Simulation summary

BaCaPb (space group Pnma) was studied in PBEsol, where its average volume per atom equals 37.5 Å^3/atom.
TiCd6O8 (space group Fm-3m, no. 225) was studied in r2SCAN, where its average volume per atom equals 13.6 Å^3/atom.
Zn2Cd3STe4 (space group Cm, no. 8) was studied in PBEsol, where its average volume per atom equals 29.5 Å^3/atom.
CdZn5B2P2O14 (space group P1, no. 1) was studied in r2SCAN, where its average volume per atom equals 11.3 Å^3/atom.
Within PET-OMAD-S (machine-learned potential), Ti3TaC2N2 (space group R-3m) is found to have an average volume per atom of 9.9 Å^3/atom.
Pt2Ta3ZrGe4 (space group Cm, no. 8) ([001] axis strained uniaxially by -0.5%) was studied in r2SCAN, where its average volume per atom equals 16.8 Å^3/atom.
Within r2SCAN, delafossite PdCoO2 (space group R-3m) is found to have an average volume per atom of 10.3 Å^3/atom.
Within PET-OMat-S (machine-learned potential), VNi2CuS4 (space group P-42m, no. 111) is found to have an average volume per atom of 18.6 Å^3/atom.
Within r2SCAN+D3(BJ), C4H10Br2AuN10 (space group P-1, no. 2) is found to have an average volume per atom of 11.5 Å^3/atom.
Al3Ru4Mo (space group Cmmm, no. 65) was studied in PBEsol, where its average volume per atom equals 13.5 Å^3/atom.
GaMgLa (space group P6_3/mmc, no. 194) was studied in HISS, where its average volume per atom equals 26.0 Å^3/atom. In experiments on GaMgLa (P-62m), the volume is 25.56 Å³/atom (diffraction).
Within SevenNet-0 (machine-learned potential), SnLi2F6 (space group P-31m, no. 162) is found to have an average volume per atom of 11.4 Å^3/atom.